Simulation summary

At the r2SCAN+rVV10 level, Zn2SSe [P-4m2] (-3% biaxial strain in the (001) plane, other dimensions held) shows a strain energy of 20.57 meV atom⁻¹ and a half-trace of the in-plane stress tensor (compression negative) of -5.626 GPa.
At the PBEsol level, rutile GeO₂ (+3% equibiaxial strain in (100)) shows a lattice constant c of 2.972 Å, a density of 5.975 g/cc, a nearest-neighbor distance averaged over all atoms of 1.917 Å, a shortest O–neighbor distance in the first coordination shell of 1.917 Å, a maximum distance from O to its first-shell neighbors of 1.922 Å and a strain along the (100) plane normal of -3.218 %. In experiments on unstrained GeO2 (P42/mnm), a = 4.397, c = 2.863 Å (diffraction). In experiments on unstrained GeO2 (tetragonal, P42/mnm), the density is 6.24 g/cm³.
According to GLLB-SC, α-KHF2 [I4/mcm] (at 4 GPa) has a calculated Eg of 13.7 eV.
According to PBEsol, ZrHf₂C₃ [P3̄m1, trigonal] has a phonon-limited basal-plane resistivity at room temperature of 14.88 μΩ cm, a ρc (phonon-limited, 300 K) of 14.70 μΩ cm, a total EPC strength λ of 0.185 and an electron mean free path at room temperature of 22.92 nm.
At the PBEsol level, AlCuRh₂ [P4/mmm, tetragonal] (lattice parameters set to Pt₂CuAl values) shows a nearest-neighbor distance averaged over all atoms of 2.634 Å and an average nearest-neighbor distance at the 12-coordinate Rh site of 2.685 Å.
At the PBEsol level, rutile RuO₂ (under uniaxial strain of +1% in the [110] direction) shows a unit-cell parameter a of 4.490 Å, a lattice constant c of 3.080 Å, a density of 7.119 g/cc, a nearest-neighbor distance averaged over all atoms of 1.940 Å, a shortest O–neighbor distance in the first coordination shell of 1.932 Å and a maximum distance from O to its first-shell neighbors of 1.978 Å. As measured, unstrained RuO2 (P42/mnm) has a density of 7.06 g/cm³. As measured, unstrained RuO2 (rutile, P42/mnm) has a = 4.492, c = 3.106 Å (295 K).
According to optB88-vdW, cubic ZrN has an atomic volume of 12 A^3/atom. As measured, it has a volume of 11.99 Å³/atom (diffraction).
At the PBEsol level, A15 Mo3Al [Pm-3n] (on the lattice of Mo3Si) (remark: doubtful) shows a DOS within ~0.2 eV of EF of 0.384 states/eV per atom.
At the r2SCAN level, NaSbN₂ [R3̄m, rhombohedral] shows a me* of 0.21 mₑ.
At the PBEsol level, Ni₂LuB₂C [I4/mmm, tetragonal] shows a DOS within ~0.2 eV of EF of 0.485 states/eV per atom, a GH of 79.87 GPa, an E_VRH of 212.2 GPa, an elastic stiffness constant C11 of 299.5 GPa, an elastic stiffness constant C12 of 172.1 GPa and an elastic stiffness constant C13 of 147.6 GPa. Measurements on it find a C11 of 293.9 GPa (77 K, ultrasonic phase method) and a C12 of 163.4 GPa (77 K, ultrasonic phase method).
At the PBEsol level, VFeP [F-43m] (remark: doubtful: the gap is so narrow that the bands may be inverted) shows a me* of 0.42 mₑ.
According to MACE-MPA-0 (machine-learned potential), γ-TiAl [P4/mmm] (remark: without LO-TO splitting) has a top zone-centre optical mode of 273 cm⁻¹.
According to LDA, zinc-blende Si₀.₅Ge₀.₅ [F4̄3m, cubic] (at 2 GPa) has an orientationally averaged effective hole mass (harmonic average) of 0.170 mₑ.
According to PBEsol on HSE06 bands + SOC, GaBP₂ [R3m, rhombohedral] has a directionally averaged electron mobility at room temperature of 486.4 cm² V⁻¹ s⁻¹, an electron mobility perpendicular to the c axis at room temperature of 451.3 cm² V⁻¹ s⁻¹, a μe,∥c (300 K) of 556.5 cm² V⁻¹ s⁻¹, an electron mobility μe in the loading direction at room temperature of 451.3 cm² V⁻¹ s⁻¹, an average electron mobility perpendicular to the stress at room temperature of 503.9 cm² V⁻¹ s⁻¹ and a one-third of the trace of the hole mobility tensor at room temperature of 566.7 cm² V⁻¹ s⁻¹.
According to PBE+rVV10L, alpha-MoB2 [P6/mmm] has an atomic volume of 9 A^3/atom. Experiment gives it a volume of 8.27 Å³/atom (diffraction).
According to WC, AlGa₂P₂Sb [I4̄m2, tetragonal] has an orientationally averaged effective hole mass (harmonic average) of 0.159 mₑ.
According to PET-OMAD-S (machine-learned potential), rock-salt NaCl [Fm3̄m, cubic] has an atomic volume of 22 A^3/atom. As measured, it has a volume of 22.43 Å³/atom (diffraction).
At the PET-MAD-S 1.6 (machine-learned potential) level, clausthalite (PbSe) (-2.4% equibiaxial strain in (001)) (remark: without LO-TO splitting) shows a top zone-centre optical mode of 74 cm⁻¹. In the lab, unstrained PbSe (Fm-3m) shows a zone-centre TO phonon of 5.4 meV (far-infrared reflection).
According to PBE, 3C-SiC (under uniaxial strain of +1% in the [001] direction) has an atomic volume of 11 A^3/atom. When unstrained SiC (F-43m) is measured, the volume is 10.35 Å³/atom (diffraction).
At the WC level, breithauptite (NiSb) [P63/mmc] (at 20 GPa) shows an atomic volume of 15 A^3/atom. As measured, NiSb (P63/mmc) at ambient pressure has a volume of 17.28 Å³/atom (diffraction).
At the r2SCAN level, ordered Ga₀.₅Al₀.₅P [P4̄m2, tetragonal] shows an atomic volume of 21 A^3/atom.
At the PET-MAD-S 1.6 (machine-learned potential) level, AlScAs₂ [P4̄m2, tetragonal] (remark: without LO-TO splitting) shows a top zone-centre optical mode of 344 cm⁻¹.
At the PBEsol level, half-Heusler CoZrSb [F4̄3m, cubic] (lattice parameters set to ZrCoBi values) shows a largest atomic spin magnetic moment of 0.000 μB.
According to PBEsol, Ga₂NP [P4̄m2, tetragonal] has an atomic volume of 15 A^3/atom.
At the PBEsol level, GaAl2PSb2 [P3m1] (on the lattice of GaAl2PAs2) shows a DOS within ~0.2 eV of EF of 0.075 states/eV per atom.
According to r2SCAN, CsCl-type RuZr has an atomic volume of 17 A^3/atom. As measured, it has a volume of 17.16 Å³/atom (diffraction).
At the AM05 level, NbSiC2 [P-4m2] shows a calculated Eg of 0.0 eV.
At the PBEsol on HSE06 bands + SOC level, GeC [R3̄m, rhombohedral] (under uniaxial strain of -1.2% in the [0001] direction) (remark: doubtful) shows a directionally averaged electron mobility at room temperature of 414.2 cm² V⁻¹ s⁻¹, an electron mobility μe in the loading direction at room temperature of 535.5 cm² V⁻¹ s⁻¹, a one-third of the trace of the hole mobility tensor at room temperature of 569.7 cm² V⁻¹ s⁻¹, a hole mobility along the stress direction at room temperature of 119.0 cm² V⁻¹ s⁻¹ and a mean hole mobility transverse to the applied stress at room temperature of 795.0 cm² V⁻¹ s⁻¹.
According to PBEsol, Li2O [Fm-3m] (-3% biaxial strain in the (001) plane, other dimensions held) has a nearest-neighbor distance averaged over all atoms of 1.942 Å, a shortest Li–neighbor distance in the first coordination shell of 1.942 Å and a maximum distance from Li to its first-shell neighbors of 1.942 Å.
According to HSE06, Mg₂Si [Fm3̄m, cubic] (-0.5% equibiaxial strain in (110)) has a calculated Eg of 0.5 eV. Measurements on unstrained Mg2Si (Fm-3m) find a band gap of 0.77 eV (extrapolated to 0 K).
According to GFN1-xTB (tight binding), ordered Ge₀.₅Si₀.₅C [P4̄m2, tetragonal] (under uniaxial strain of +1% in the [001] direction) has a me* of 0.39 mₑ.
At the PET-MAD-S 1.6 (machine-learned potential) level, PdTe₂ [P3̄m1, trigonal] (-1.2% equibiaxial strain in (0001)) shows an atomic volume of 25 A^3/atom. In the lab, unstrained PdTe2 (P-3m1) shows a volume of 23.90 Å³/atom (113 K, diffraction).